DFT results

When Pd3V2S8 in P-3m1 is calculated with PET-OMat-S+D3(BJ) (machine-learned potential), the formation energy from the elements is -0.58 eV atom⁻¹. When Cu6Ti2W in #191 (under an applied pressure of 4.5 GPa) is calculated with PBEsol+DMFT, the maximum long-time d-shell magnetic moment in the paramagnetic phase is 0.113 μB, the instantaneous d-shell moment (maximum over sites) is 1.658 μB and the mass enhancement m*/m is 1.116. When Pd2InPb3 in Fmm2 is calculated with HSEsol, the mean atomic volume is 21.8 Å^3/atom. When O3TeZn4 in #121 is calculated with MACE-MPA-0 (machine-learned potential), the bulk elastic modulus is 87 GPa. We ran SG4 on AgAl2NaTe4 in #82 and found that its mean atomic volume is 31.6 Å^3/atom. When GeIr3 in #221 is calculated with PBEsol, the single-crystal elastic constant C44 is 162.4 GPa, the ν (Hill average) is 0.318, the isotropic aggregate V_P is 5.021 km/s, the polycrystalline shear wave velocity is 2.594 km/s and the Debye temperature Θ_D from the average sound velocity is 357.1 K. When ordered In0.8Ga0.2Sb in #82 is calculated with PBEsol, the formation energy from the elements is -0.08 eV atom⁻¹. When Ga4SeS3 in C2/m (C2/m order with 50% unlike pairs) is calculated with r²SCAN+D3(BJ), the hole effective mass m_h* harmonically averaged over directions is 0.418 m_0 and the total-energy difference E − E(ordered Cm) is -1.749 meV atom⁻¹. When Mg2AlO4 in I4/mmm is calculated with SevenNet-l3i5 (machine-learned potential), the formation energy from the elements is -2.26 eV atom⁻¹. When lanthanum aluminium oxide in #74 (cell parameters taken from LaVO3) is calculated with HSE12, the calculated min. direct gap is 5.761 eV. As measured, unstrained LaAlO3 (R-3c) has a band gap of 5.6 eV (single crystal, optical measurement). We ran PBEsol on Co2RhNi2Al5 in Amm2 (+1% biaxial strain in the (010) plane) and found that its mean atomic volume is 12.0 Å^3/atom. When InGa2AuP4 in P-42m is calculated with r2SCAN, the formation energy from the elements is -0.21 eV atom⁻¹. We ran WC on Ni2In-type barium difluoride (under an applied pressure of 4 GPa) and found that its calculated E_g is 5.77 eV. When BaF2 (Fm-3m) at ambient pressure is measured, the band gap is 10.6 eV (probably a direct gap, at 298 K, by two-photon absorption). We ran BEEF-vdW on CaCuGa6 in #123 (under an applied pressure of 5 GPa) and found that its electronic density of states near the Fermi level (within about 0.2 eV) is 0.235 states/eV per atom. When Al5Co2Ni in #166 is calculated with MEAM (force field), the softest optical mode frequency at q = 0 (negative if unstable) is 62.93 1/cm. When chromium monosilicide in #14 (-2% [100] uniaxial strain) is calculated with MACE-MPA-0 (machine-learned potential), the elastic strain energy is 3.208 meV atom⁻¹ and the uniaxial stress σ (positive in tension) is -4.118 GPa.